enargite (Cu3AsS4), +1% biaxial strain in the (100) plane, other dimensions held; HSE06 (remark: doubtful: the result may owe much to the strain of another method's geometry); calculated E_gap: 0.9 eV [lab value: unstrained Cu3AsS4 (Pmn21): band gap = 1.24 eV]
HgTe (F-43m); CAM-B3LYP; calculated E_gap: 2.1 eV [lab value: band gap = 0 eV (a semimetal, at an unstated temperature)]
CdSn (Pm-3m); HSE03; calculated E_gap: 0.0 eV
cesium hydrogen sulfide (P2_1/m), -1% biaxial strain in the (010) plane; HSE06; calculated E_gap: 4.3 eV
Ag2SiSn (P4/mmm), on the lattice of Ag2GaSn; r²SCAN; calculated E_gap: 0.0 eV
Ni9GaGe2 (P-3m1); LDA; calculated E_gap: 0.0 eV
Pb2Nb2O7 (C2/m), on the lattice of Sn2Nb2O7; DD-r2SCANH+SOC; calculated E_gap: 3.9 eV
FeOsRhGe (F-43m); MS-PBEl; calculated E_gap: 0.0 eV
Pd4AuCuSn2 (Amm2); PBEsol; calculated E_gap: 0.0 eV
Cu2ScAlSe4 (I-42m); evGW@r2SCAN; calculated E_gap: 2.7 eV
AGS (C2/m); HSE06; calculated E_gap: 1.8 eV [lab value: AgGaS2 (phase not stated): band gap = 2.7 eV (direct)]
Li2SiO3 (Cmc21); HSE06; calculated E_gap: 7.2 eV
AlIn3P4 (Pm-3m); HSE06; calculated E_gap: 0.0 eV [lab value: AlIn3P4 (alloy, P63mc): band gap = 2.05 eV (nanostructure, 300 K, cathodoluminescence)]
NaYOsH6 (F-43m), at 12 GPa; HSE06; calculated E_gap: 4.3 eV
ZnSe (P42/mnm); rev-vdW-DF2; calculated E_gap: 1.1 eV [lab value: ZnSe (F-43m): band gap = 2.8 eV (0 K)]
Au3CuAg2 (C2/m), +3% uniaxial strain along [010], other dimensions held; WC; calculated E_gap: 0.0 eV